HSE06@PBE predicts that Pb2ZrHfO6 (Pmm2) has a theoretical band gap Eg of 3.22 eV.

HSE06@PBE predicts that MoO6W (Pmm2) (biaxial ε∥ = +2%, (010) plane) has a theoretical band gap Eg of 1.82 eV.

GGA-PBE predicts that Fe2Ni3Pt3 (P-4m2) has a theoretical band gap Eg of 0.00 eV.

revPBE predicts that GeSi11 (P-4m2) (+3.6% biaxial strain in the (001) plane, other dimensions held) has a theoretical band gap Eg of 0.40 eV.

r²SCAN predicts that AlN2Sc (P4/mmm) (biaxial ε∥ = -2%, (110) plane) has a theoretical band gap Eg of 1.10 eV.

SCAN predicts that Ta5NbN3 (Cm) has a theoretical band gap Eg of 0.00 eV.

B3LYP predicts that HgBi2TiO6 (P4mm) has a theoretical band gap Eg of 3.43 eV.

PBE0 gives LaScB2O6 (R-3) (-1.5% uniaxial strain along [11-20]) a theoretical band gap Eg of 7.48 eV.

Experimentally, CuGaO2 (phase not stated) has an optical gap of 3.6 eV (direct absorption edge, at F and L points). GGA-PBEsol predicts that 2H-CuGaO2 (P63/mmc) has a theoretical band gap Eg of 0.95 eV.

GGA-PBEsol predicts that Ru5Rh (P-3m1) (-1.2% biaxial strain in the (0001) plane) has a theoretical band gap Eg of 0.00 eV.

In the lab, O2Sn (P42/mnm) shows an optical gap of 3.63 eV (powder, diffuse reflectance). HSE06@PBE predicts that O2Sn (P6422) has a theoretical band gap Eg of 3.66 eV.

GGA-PBE predicts that CdMgSSe (P3m1) (biaxial ε∥ = +0.75%, (0001) plane) has a theoretical band gap Eg of 1.62 eV.

In the lab, GeO2 (P42/mnm) shows a band gap of 4.68 eV (rutile, 10 K, optical absorption). PBE0 predicts that rutile GeO2 (P42/mnm) has a theoretical band gap Eg of 4.33 eV.

HSE06@PBE gives BeCd3S6Zn2 (P3m1) a theoretical band gap Eg of 2.48 eV.

In the lab, BiClO (P4/nmm) shows a band gap of 3.21 eV (undoped). PBE0@PBE gives tetragonal BiClO a theoretical band gap Eg of 4.32 eV.

HSE06@PBE gives KLiO6Ta2 (R3) a theoretical band gap Eg of 4.51 eV.

In experiments on unstrained CuAlTe2 (chalcopyrite, I-42d), the band gap is 2.06 eV (300 K). GGA-PBEsol gives CuAlTe2 (P3m1) (-3% biaxial strain in the (0001) plane) a theoretical band gap Eg of 0.00 eV.

HSE06@PBE gives Mo3S3Se5W (P3m1) a theoretical band gap Eg of 1.08 eV.

HSE06@PBE gives BaSrZrSnO6 (F-43m) (+1.5% uniaxial strain along [001]) a theoretical band gap Eg of 6.05 eV.

Measurements on Si0.5Ge0.5 (alloy, amorphous) find an optical gap of 1.43 eV (film, hydrogenated a-Si,Ge:H, about 50 at.% Ge, magnetron sputtered, Tauc plot). HSE03 predicts that SiGe (R-3m) (+2% uniaxial strain along [11-20]) has a theoretical band gap Eg of 0.73 eV.

r²SCAN predicts that S3SeW2 (Cm) (biaxial ε∥ = -1%, (100) plane) has a theoretical band gap Eg of 1.02 eV.

HSEsol predicts that GaInSe2 (P-3m1) (biaxial ε∥ = +1.2%, (0001) plane) has a theoretical band gap Eg of 0.86 eV.

r²SCAN gives Ni3Sn2Bi2 (C2/m) (+4.5% biaxial strain in the (001) plane) a theoretical band gap Eg of 0.00 eV.

r²SCAN predicts that CdS2Te2Zn3 (Cmm2) (under uniaxial strain of +0.5% in the [001] direction) has a theoretical band gap Eg of 1.16 eV.

GW (G₀W₀@PBE) gives CdMgO3Zn (P3m1) (+4.5% [0001] uniaxial strain, lateral dimensions fixed) a theoretical band gap Eg of 0.96 eV.

HSE06@PBE predicts that HfO6Si2 (C2) has a theoretical band gap Eg of 6.73 eV.

GGA-PBE gives La3AlB (Pm-3m) (on the lattice of La3AlC) a theoretical band gap Eg of 0.00 eV.

HSE gives vacancy-ordered double perovskite Br6K2Pt (at 2 GPa) a theoretical band gap Eg of 1.87 eV.

r²SCAN predicts that As2In6PSb3 (Cm) has a theoretical band gap Eg of 0.00 eV.

HSE06@PBE gives BaO6SrZr2 (Amm2) a theoretical band gap Eg of 5.07 eV.

PBEsol+U gives Li2MnO4Si (Fmm2) (biaxial ε∥ = +1%, (100) plane) a theoretical band gap Eg of 2.68 eV.

LDA predicts that MoNb (Cmmm) (biaxial ε∥ = +1.5%, (100) plane) has a theoretical band gap Eg of 0.00 eV.